DFT results

hybrid DFT (HSE06) predicts that Mg2Hg2ZnS5 (R3m) has a calculated electronic band gap of 1.5 eV.
r2SCAN0 predicts that Ga3P2As (P3m1) (+3% biaxial strain in the (0001) plane) has a calculated electronic band gap of 2.4 eV.
DFT (LDA) predicts that ReNCl4 (rhenium nitride tetrachloride) (I4) (at 2 GPa) has a calculated electronic band gap of 0.7 eV.
M11-L gives RbAsF4 (C2) a calculated electronic band gap of 5.2 eV.
HISS predicts that Zn4CuSi (P4/mmm) has a calculated electronic band gap of 0.0 eV.
optB88-vdW gives RuRh2Ga3 (P4/mmm) a calculated electronic band gap of 0.0 eV.
hybrid DFT (HSE06) gives Sc2ZrN3 (Immm) (-1.5% uniaxial strain along [010], other dimensions held) a calculated electronic band gap of 0.0 eV.
DFT (LDA) predicts that hexagonal vanadium diboride (+4.5% shear strain between [0001] and [1-100]) has a calculated electronic band gap of 0.0 eV. Measurements on unstrained VB2 (P6/mmm) find a band gap of 0 eV (a metal, no gap).
DD-PBE0 gives ordered CuIn0.5Al0.5Se2 (I-4) a calculated electronic band gap of 1.2 eV.
DFT-PBEsol predicts that Nb4CN3 (Fmm2) has a calculated electronic band gap of 0.0 eV.
hybrid DFT (HSE06) predicts that NiPd3In2 (P-3m1) has a calculated electronic band gap of 0.0 eV.
hybrid DFT (HSE06) gives Mg2ZnN2 (I4/mmm) a calculated electronic band gap of 1.3 eV.
r2SCAN+D3(BJ) predicts that Sr2GeO4 (strontium orthogermanate) (Ama2) (-1% biaxial strain in the (010) plane) has a calculated electronic band gap of 3.9 eV.
r2SCAN+D3(BJ)-ATM gives niobium gallium carbide MAX phase (+2.4% biaxial strain in the (10-10) plane, other dimensions held) a calculated electronic band gap of 0.0 eV.
rVV10 gives ordered Al0.25In0.75Te2 (Cm) a calculated electronic band gap of 0.0 eV.
hybrid DFT (HSE06) predicts that MgSiO3 (R3c) (at 1.5 GPa) has a calculated electronic band gap of 7.6 eV. In the lab, MgSiO3 (enstatite, Pbca) at ambient pressure shows a band gap of 8.8 eV (300 K, normal-incidence specular reflectance).
hybrid DFT (HSE06) gives Sc2AuIn (P4/mmm) (at 1 GPa) a calculated electronic band gap of 0.0 eV.
hybrid DFT (HSE06) gives HfZr2GeO8 (I-42m) a calculated electronic band gap of 5.8 eV.
DFT (LDA) predicts that Zr4Si2CN (P-3m1) (on the lattice of Ti4Si2CN) has a calculated electronic band gap of 0.0 eV.
hybrid DFT (HSE06) predicts that BaZrO3 (barium zirconate) (C222_1) (on the lattice of BaTiO3) has a calculated electronic band gap of 4.7 eV. Measurements on unstrained BaZrO3 (perovskite, Pm-3m) find a band gap of 5.0 eV (powder, optical spectroscopy).
hybrid DFT (HSE06) predicts that WCoNiSi3 (Pmm2) has a calculated electronic band gap of 0.0 eV.
hybrid DFT (HSE06) gives BaIr2BP (I4mm) a calculated electronic band gap of 0.0 eV.
hybrid DFT (HSE06) gives Cd2C3 (C2/m) (on the lattice of Mg2C3) a calculated electronic band gap of 0.5 eV.
hybrid DFT (HSE06) predicts that In2GeSb2Te7 (P-3m1) has a calculated electronic band gap of 0.0 eV.
hybrid DFT (HSE06) predicts that GeO2 (germanium dioxide) (I4_1/amd) has a calculated electronic band gap of 4.5 eV. In experiments on GeO2 (rutile, P42/mnm), the band gap is 4.68 eV.
LC-ωPBE gives Li3As (lithium arsenide) (P6_3/mmc) a calculated electronic band gap of 5.3 eV.
hybrid DFT (HSE06) gives TiNiGe (Pnma) (-0.75% biaxial strain in the (001) plane) a calculated electronic band gap of 0.0 eV.
v2-sregTM predicts that MgZn3O4 (I-42m) (-0.5% uniaxial strain along [100]) has a calculated electronic band gap of 1.4 eV. Experimentally, MgZn3O4 (alloy, P63mc) has a band gap of 3.83 eV (film, optical absorption).
hybrid DFT (HSE06) predicts that ordered AlAs0.2Sb0.8 (I-4) has a calculated electronic band gap of 1.8 eV.
SG4 predicts that CsK3GaI5 (P1) has a calculated electronic band gap of 3.1 eV.
hybrid DFT (HSE06) predicts that La2Pt4ZnAg3 (C222) (-1% biaxial strain in the (100) plane) has a calculated electronic band gap of 0.0 eV.
DFT (LDA) predicts that AgNi2InSb (P3m1) has a calculated electronic band gap of 0.0 eV.